Formula & Space group & System & Functional & Remark & Result & observed \\
\hline
Co1 Fe1 Pd6 & P4/mmm, tetragonal & - & PET-OMat-S (machine-learned potential) & - & modulus of rigidity (Hill average) 63.36 GPa; polycrystalline Young's modulus (Hill) 165.7 GPa; elastic stiffness coefficient c11 193.6 GPa; elastic stiffness coefficient c12 120.3 GPa; elastic stiffness coefficient c13 117.9 GPa; elastic stiffness coefficient c33 194.6 GPa & - \\
Ag1 Al4 Ir1 Sc2 & Amm2, orthorhombic & - & PBEsol & - & atomic volume 17.3 Å^3/atom & - \\
Al2 Ni3 Zn1 & P4/mmm, tetragonal & - & RPA@r2SCAN & - & ΔEf -0.50 eV/atom & - \\
Al1 Cu2 Ga1 S4 & P1, triclinic & - & HSE06 & - & calculated band gap 1.53 eV & - \\
coesite (SiO2) & C2/c & -2% biaxial strain in the (100) plane & mBJ & - & directionally averaged hole effective mass (harmonic mean) 3.572 mₑ & - \\
Lu2NiIrAl4 & Amm2 & +1.5% biaxial strain in the (010) plane & PBEsol & - & atomic volume 17.5 Å^3/atom & - \\
Cd1 O2 S12 Si4 Sr4 Zn1 & P-4, tetragonal & - & PBEsol & - & modulus of rigidity (Hill average) 18.46 GPa; polycrystalline Young's modulus (Hill) 48.83 GPa; elastic stiffness coefficient c11 80.92 GPa; elastic stiffness coefficient c12 36.28 GPa; elastic stiffness coefficient c13 25.46 GPa & - \\
LaZrN2 & R-3m & +0.75% biaxial strain in the (0001) plane & r2SCAN & - & unit-cell parameter a 3.413 angstrom; c-axis lattice parameter 17.56 angstrom; mass per unit volume 7.263 g cm⁻³; average nearest-neighbor distance ⟨dNN⟩ 2.386 angstrom; minimum distance from La to its nearest neighbors 2.615 angstrom; maximum distance from La to its first-shell neighbors 2.615 angstrom & - \\
Ni3 Si4 & C2/m, monoclinic & -1.2% biaxial strain in the (010) plane & r2SCAN & doubtful: the k-mesh, or the interpolation on it, may be too coarse & DOS near EF (about ±0.2 eV) 0.310 states/eV per atom & - \\
Y3Rh2Pt & P4/mmm & on the lattice of Sc3Rh2Pt & PBEsol & doubtful & DOS near EF (about ±0.2 eV) 0.418 states/eV per atom & - \\
Al3 Ga2 P8 Sc3 & Cmm2, orthorhombic & -0.8% biaxial strain in the (001) plane & PBEsol & - & energy relative to the unstrained structure 0.787 meV atom⁻¹; average of the two in-plane principal stresses (tension taken as positive) -0.675 GPa & - \\
Na2 Pd1 S2 & Cmc2_1, orthorhombic & - & r2SCAN & - & atomic volume 19.8 Å^3/atom & - \\
AlBiSe & Pnma & on the lattice of AlBiTe & mBEEF & - & median of the optical transition energies 3.942 eV & - \\
Cu2HgSiSeTe3 & Cm & +3% biaxial strain in the (100) plane, other dimensions held & HSE06 & - & calculated smallest direct gap 0.554 eV & - \\
C7H7NO2S4 & P2_1/c, monoclinic & at 1 GPa & DD-RSH-CAM & - & calculated smallest direct gap 3.261 eV & - \\
Gd1 H1 O1 & R-3m, rhombohedral & +1.5% biaxial strain in the (0001) plane & MACE-MPA-0 (machine-learned potential) & - & atomic volume 13.6 Å^3/atom & - \\
Co3Cu2 & R-3m & - & EAM (force field) & - & bulk modulus B0 147 GPa & - \\
RbYO2 & R-3m & - & PBEsol0 & - & calculated smallest direct gap 6.001 eV & - \\
N6 Sb4 Se1 & Pnnm, orthorhombic & at 2 GPa & HSE06 & - & atomic volume 15.2 Å^3/atom & - \\
Cu2 Pd1 Sn1 & R3m, rhombohedral & at 2.5 GPa & CHGNet 0.3.0 (machine-learned potential) & - & atomic volume 14.9 Å^3/atom & - \\
Mo3Se2S2Te2 & Cm & at 3 GPa & TASK & - & calculated band gap 0.77 eV & - \\
La4O3 & I4/mmm & -1% biaxial strain in the (001) plane & r2SCAN & - & strain component in the direction normal to (001) 1.005 % & - \\
trilithium tantalate & Pmn2_1, orthorhombic & - & HSE06 & - & calculated smallest direct gap 7.221 eV & Li3TaO4 (alloy, Fm-3m): smallest direct gap 4.95 eV (diffuse reflectance) \\
Co1 In2 Mg2 Pd1 Zr2 & P-4m2, tetragonal & - & SevenNet-l3i5 (machine-learned potential) & doubtful: it relaxed to a cell whose proportions differ from the given one's by over 8% & ΔEf -0.23 eV/atom & - \\
B2 Ta3 & P4/mbm, tetragonal & +1.5% uniaxial strain along [100], other dimensions held & MACE-MPA-0 (machine-learned potential) & - & energy relative to the unstrained structure 4.729 meV atom⁻¹; σ_uniaxial (tensile > 0) 7.789 GPa & - \\
CsBaP & P4/nmm & - & r2SCAN+D4 & doubtful & directionally averaged hole effective mass (harmonic mean) 1.121 mₑ & - \\
FeCuC5N6O & I4mm & +0.8% biaxial strain in the (110) plane & PBEsol & - & atomic volume 19.5 Å^3/atom & - \\
Cd2HgZnTe4 & Cm & +4.5% shear strain between [001] and [010] & Stillinger-Weber (force field) & - & energy relative to the unstrained structure 3.957 meV atom⁻¹; shear stress component 0.860 GPa & - \\
Ca7Sb3O2 & I4/mmm & - & HISS & without LO-TO splitting & highest Γ-point phonon frequency 344 cm-1 & - \\
trimanganese silicide & Pm-3n, cubic & no spin & r2SCAN & - & DOS near EF (about ±0.2 eV) 1.514 states/eV per atom & - \\
Ag2 S1 Se3 Si1 Zn1 & Cm, monoclinic & - & PET-OMAD-S (machine-learned potential) & - & atomic volume 22.7 Å^3/atom & - \\
Al4GaNP4 & Imm2 & +2% uniaxial strain along [001], other dimensions held & LDA & - & electron effective mass 0.18 mₑ & - \\